Task: estimate the r2SCAN-L result for HfAuAl (space group P-6m2, hexagonal).
Answer: V/N 18 Å^3/atom

Q: What does r2SCAN+rVV10 give for Hf3Ti2S5Se5 (space group Cm, monoclinic)?
A: The V/N is 23 Å^3/atom.

Q: What does DFT (PBEsol) give for In2GaN3 (space group P-3m1, trigonal)?
A: The V/N is 12 Å^3/atom.

Q: What does DFT (PBEsol) give for H4NCl (space group P-43m)?
A: The V/N is 9 Å^3/atom.

Q: What does r2SCAN meta-GGA give for Cs2PdH2 (space group Pnnm, orthorhombic)?
A: The V/N is 33 Å^3/atom.

Q: What does WC give for NaCuCd4In2S8 (space group Amm2, orthorhombic)?
A: The V/N is 24 Å^3/atom.

Task: estimate the mBEEF result for SrMgO2 (space group P3_121, trigonal).
Answer: V/N 15 Å^3/atom

Task: estimate the EAM (force field) result for Co3PdNi2 (space group P-6m2).
Answer: V/N 12 Å^3/atom

Task: estimate the r2SCAN meta-GGA result for LaSc3Al4O12 (space group Im-3m).
Answer: V/N 10 Å^3/atom

Task: estimate the r2SCAN meta-GGA result for Ba2Cu2Cd2S5 (space group C2/m, monoclinic).
Answer: V/N 23 Å^3/atom

Q: What does HSE06 hybrid DFT give for TaNbNi2Si2 (space group Pmn2_1, orthorhombic)?
A: The V/N is 13 Å^3/atom.

Q: What does PET-OMat-S (machine-learned potential) give for Y2Cr3FeCo2C2 (space group Fmmm) (remark: not the ground state)?
A: The V/N is 13 Å^3/atom.

Task: estimate the PET-OMat-S (machine-learned potential) result for Ga3SiCPN2 (space group Pm, monoclinic).
Answer: V/N 13 Å^3/atom

Q: What does r2SCAN+D3(BJ) give for WV3Se8 (space group Cm, monoclinic)?
A: The V/N is 20 Å^3/atom.

Q: What does HSE06 hybrid DFT give for Rh2Pt4In3Sn5 (space group Pm, monoclinic)?
A: The V/N is 21 Å^3/atom.

Q: What does PET-OMat-S (machine-learned potential) give for HfNb2B4 (space group Immm)?
A: The V/N is 11 Å^3/atom.

Q: What does DFT (PBEsol) give for ScNb2Si2 (space group P4/mbm, tetragonal)?
A: The V/N is 16 Å^3/atom.

Q: What does optPBE-vdW give for CoOs3Ga (space group Cm, monoclinic)?
A: The V/N is 14 Å^3/atom.

Task: estimate the r2SCAN meta-GGA result for FeCo3Pd2 (space group P-3m1, trigonal).
Answer: V/N 13 Å^3/atom

Q: What does DFT (PBEsol) give for ZrNiSi (space group Pnma, orthorhombic)?
A: The V/N is 15 Å^3/atom.

Q: What does PET-OMat-S (machine-learned potential) give for Ti4SnC2Se (space group P-6m2, hexagonal)?
A: The V/N is 14 Å^3/atom.

Q: What does MACE-MPA-0 (machine-learned potential) give for CrRh3 (space group I4/mmm, tetragonal)?
A: The V/N is 14 Å^3/atom.

Task: estimate the r2SCAN meta-GGA result for Cd5S3Se2 (space group Immm, orthorhombic).
Answer: V/N 21 Å^3/atom

Task: estimate the PET-OMAD-S (machine-learned potential) result for ZnBr2 (zinc dibromide) (space group I-42d, tetragonal).
Answer: V/N 30 Å^3/atom
As measured, ZnBr2 (I41/acd) has a volume of 29.42 Å³/atom (diffraction).